DFT results

Formula, Symmetry, Case, Method, Remark, Result, measured
triclinic Mg₂Zn₂SiN₄, "P1̄, #2", non-spin-polarized, r2SCAN, -, calculated band gap E_g 0.9 eV, -
monoclinic Fe₄Ta₂O₉, "C2, #5", -, r²SCAN+U+rVV10, -, B_0 174 GPa, -
orthorhombic Hf₃Ta₂Al₂Si, "Cmcm, #63", (011) surface, r2SCAN, -, surface energy 2.4 J/m², -
ScMnNi4, F-43m, (331) surface, r2SCAN, -, surface energy 2.2 J/m², -
orthorhombic NbRuIn₂Sn₃, "Cmce, #64", -, r2SCAN, -, crystal density 8.07 g/cc; signed distance to the hull of all other phases (positive above) 126 meV/atom; cohesive energy 3.95 eV/atom; D(E_F) 0.47 per eV per atom, -
SrI2-type calcium chloride, -, -, r2SCAN, -, crystal density 2.45 g/cc; signed distance to the hull of all other phases (positive above) 6 meV/atom; cohesive energy 4.29 eV/atom, "CaCl2 (Pnnm): density 2.15 g/cm³ (given as specific gravity), cohesive energy 296 kcal/mol"
cubic TiVBe₄, "F4̄3m, #216", -, r2SCAN, -, shear modulus of elasticity 129 GPa; modulus of elasticity 294 GPa, -
HfWO4, P-1, -, r²SCAN+U, -, formation enthalpy -2.8 eV/atom, -
monoclinic Y₁₁Ta₅O₂₈, "C2/m, #12", -, r2SCAN, -, formation enthalpy -3.6 eV/atom, -
TaN, P-6, -, r2SCAN, -, signed distance to the hull of all other phases (positive above) 29 meV/atom, -
BaSiBi2, P4/mmm, -, r2SCAN, -, net magnetic moment μ 0.0 μB/atom, -
tetragonal VMn₄B₃, "I4/mcm, #140", -, r2SCAN, -, shear modulus of elasticity 165 GPa; modulus of elasticity 393 GPa, -
orthorhombic YVCo₃, "Pmmn, #59", -, r2SCAN, -, crystal density 6.83 g/cc; signed distance to the hull of all other phases (positive above) 50 meV/atom; cohesive energy 4.69 eV/atom; D(E_F) 0.46 per eV per atom, -
Fe5Si3, I4/mcm, (112) surface, PBEsol, -, E_vac − E_F 4.7 eV, -
Mo4Ir5Ge, Amm2, -, r2SCAN, -, formation enthalpy -0.3 eV/atom, -
AgBr, F-43m, -, r2SCAN, -, net magnetic moment μ 0.0 μB/atom, -
orthorhombic Y₂Ti₂Si₃, "Pnma, #62", non-spin-polarized, r2SCAN, -, cell volume per atom 19 Å^3/atom, -
hexagonal CsAg(NO₃)F, "P6̄m2, #187", -, r2SCAN, -, crystal density 4.31 g/cc; signed distance to the hull of all other phases (positive above) 42 meV/atom; cohesive energy 3.59 eV/atom, -
monoclinic NbCrPt₅, "C2/m, #12", -, r2SCAN, -, net magnetic moment μ 0.0 μB/atom, -
cubic W₃Co₂Al, "Fd3̄m, #227", -, r2SCAN, -, calculated band gap E_g 0.0 eV, -
trigonal LaCuS₂, "P3m1, #156", -, r2SCAN, -, formation enthalpy -1.6 eV/atom, -
tetragonal CrSb₂O₄, "P4₂/mbc, #135", -, r2SCAN, -, largest site-resolved magnetic moment 2.40 μ_B; saturation magnetization 0.00 T; absolute DOS spin polarization at E_F 0.00 %; min(E_non-FM) − E_FM -39 meV per magnetic atom, -
WMo6Re2C9, P321, -, r2SCAN, -, net magnetic moment μ 0.0 μB/atom, -
PbHg2F6, P321, -, HSE06, -, calculated E_g (direct) 3.97 eV, -
monoclinic copper tungstate (CuWO₄), "P2/c, #13", -, r²SCAN+U, the magnetic order is undecided, largest site-resolved magnetic moment 0.74 μ_B; saturation magnetization 0.18 T; min(E_non-FM) − E_FM -1 meV per magnetic atom, "CuWO4 (triclinic cuproscheelite, P-1): ordered moment 0.67 μB (for Cu)"
Ta2MoC2, P4/m, -, r2SCAN, -, net magnetic moment μ 0.0 μB/atom, -
cubic Be₆P₃N, "Ia3̄, #206", -, HSE06, -, calculated E_g (direct) 1.28 eV, -
TiSi, I41/amd, -, r2SCAN, -, first-step H₂ uptake by mass 1.33 %, -
trigonal CrSeI, "P3̄m1, #164", -, r²SCAN+rVV10, -, formation enthalpy -0.7 eV/atom, -
Mn4HTe2Br3, P21, -, r²SCAN+rVV10, -, shear modulus of elasticity 11 GPa; modulus of elasticity 27 GPa, -
MgRu2Te5, Cmc21, -, r²SCAN+rVV10, -, net magnetic moment μ 0.0 μB/atom, -
triclinic Tl₄Sb₄TeS₇, "P1, #1", -, vdW-DF-cx, -, crystal density 6.35 g/cc; signed distance to the hull of all other phases (positive above) 40 meV/atom, -